Computed values

The (011) surface of NdBO3 (Pnma) was studied in r²SCAN, where its surface energy per unit area equals 1.07 J/m^2.

Within r²SCAN, SnMoO2 (C2/m) is found to have a V/N of 14.7 Å³ per atom.

The (201) surface of Mo6IrSi (Pm-3) was studied in PBEsol, where its surface energy per unit area equals 3.14 J/m^2.

Within r²SCAN, Mg2Pt3O8 (C2/m) is found to have a r2SCAN high-frequency relative permittivity of 5.51.

La2AsCl2 (R-3m) (gap: HSE06, wavelength: 193, period: 100, width: 30, height: 150) was studied in r2SCAN, with independent particles, where its film refractive index at 193 nm equals 2.15 and its optical constant k of the film at 193 nm equals 1.33.

Ti5In2C3 (R-3m) was studied in PBEsol, where its density ρ equals 6.12 g cm⁻³, its decomposition energy (negative if stable) equals 1 meV atom⁻¹ and its D(E_F) equals 0.30 per eV per atom.

Within r²SCAN, the (021) facet of SrIr2O6 (C2/m) is found to have a surface energy per unit area of 0.91 J/m^2.

Within Boltzmann equation in r2SCAN+rVV10, Tb2MnO4(PO4) (I-4m2) (temperature: 300) is found to have a mean fractional phonon linewidth at room temperature from r²SCAN Boltzmann transport calculations of 1.50 % and a relative coherence contribution to the lattice thermal conductivity at room temperature (BTE, r2SCAN) of 2.33 %.

CaPtO3 (P21/m) was studied in r²SCAN, where its density ρ equals 8.17 g cm⁻³ and its cohesive energy per atom equals 5.04 eV per atom.

Within r²SCAN, the (130) facet of LaSnBi (Cmcm) is found to have an E_vac − E_F of 3.73 eV.

Within r²SCAN, Hf2MoC3 (P63/mmc) is found to have a magnetic moment of 0.00 Bohr magnetons per atom.

Within Boltzmann equation in PET-MAD, on a structure that the potential relaxed and DFT didn't, Cs2HgSnTe4 (Fddd) (temperature: 300) is found to have a mean relative phonon linewidth at room temperature (BTE, machine-learning potential) of 9.30 %.

double half-Heusler Ti2Ni2InSb was studied in r2SCAN+rVV10, where its magnetic moment equals 0.00 Bohr magnetons per atom.

The (11-20) facet of ordered NbSe0.25S0.75 (P-6m2) was studied in PBEsol, where its E_vac − E_F equals 4.19 eV.

Within Ziman's formula (on r2SCAN's electron-phonon coupling, with PBEsol's spin-orbit correction), Ta3B8 (P6/mmm) (spin-orbit: if heavy) is found to have a temperature coefficient of the phonon-limited resistivity at room temperature (r2SCAN, with any spin-orbit correction) of 0.478 % per K.

Experimentally, RuAl (Pm-3m) has a volume of 13.39 Å³/atom (diffraction). Within r²SCAN, B2 RuAl is found to have a V/N of 13.3 Å³ per atom.

RbKMgCl4 (Pnma) (temperature: 300) was studied in Boltzmann equation in r2SCAN, where its mean fractional phonon linewidth at room temperature from r²SCAN Boltzmann transport calculations equals 7.10 %.

CuSbTe2 (P3m1) was studied in r²SCAN, where its density ρ equals 6.41 g cm⁻³, its decomposition energy (negative if stable) equals 34 meV atom⁻¹ and its cohesive energy per atom equals 2.82 eV per atom.

Within HSEsol, Tl2Hg4AlCl9 (P-1) is found to have a calculated bandgap energy of 3.90 eV.

AuSi2P3 (Cc) (temperature: 600, bands: hse06, carriers: electrons, doping: 19) was studied in strained cells' levels (r2SCAN, without spin-orbit coupling), where its electron DP constant equals 2.4 eV.

SmPaO4 (P4/mmm) (temperature: 300) was studied in r²SCAN, where its c-axis κ_lat at room temperature from first-principles Boltzmann transport (r²SCAN) equals 7.71 W m⁻¹ K⁻¹.

The (0001) facet of LiNbO2 (P63/mmc) was studied in r²SCAN (remark: may be polar), where its surface energy per unit area equals 2.28 J/m^2.

Within r2SCAN+U with the gap of HSE06, with independent particles, YCuO3 (Pnma) is found to have an optical constant k of the film at 365 nm of 1.43 and a film refractive index at 365 nm of 2.59.

Within r2SCAN+rVV10, CaBeSi2 (Cmcm) (no spin) is found to have a V/N of 16.8 Å³ per atom.

Within r²SCAN, the (10-11) facet of BaCuAg (P-6m2) is found to have a surface energy per unit area of 0.55 J/m^2.

Within r²SCAN, NbBeSi (P63/mmc) (spin-orbit: if heavy) is found to have a ρ_ph(300 K) along the best-conducting direction (r2SCAN, SOC-corrected where applicable) of 12.44 micro-ohm cm, a resistivity along the most resistive direction divided by that along the least resistive (r²SCAN, any spin-orbit correction included) of 1.57, a Ziman resistivity ρ_e-ph at T = 77 K (r²SCAN plus SOC correction, if any) of 1.92 micro-ohm cm, a temperature coefficient of the phonon-limited resistivity at room temperature (r2SCAN, with any spin-orbit correction) of 0.396 % per K, a Drude relaxation time at room temperature (r2SCAN, with any spin-orbit correction) of 10.8 fs and a plasma frequency (r2SCAN, with any SOC correction) of 5.25 eV.

Within HSE06+D3, Cu2ZnTiTe4 (I-42m) is found to have a magnetic moment of 0.00 Bohr magnetons per atom.

Within r²SCAN, ScP3O9 (Cc) is found to have an enthalpy of formation of -2.68 eV per atom.

KAl3SnP4 (P3m1) was studied in r2SCAN+rVV10, where its bulk modulus B equals 62 GPa.

Within r²SCAN, ordered Ga0.2Al0.8Sb (I-4) is found to have a magnetic moment of 0.00 Bohr magnetons per atom.

InMoO3 (R3c) was studied in r2SCAN+U, where its enthalpy of formation equals -1.90 eV per atom.

Within r2SCAN+rVV10, ScSbS3 (Pnma) is found to have a bulk modulus B of 13 GPa.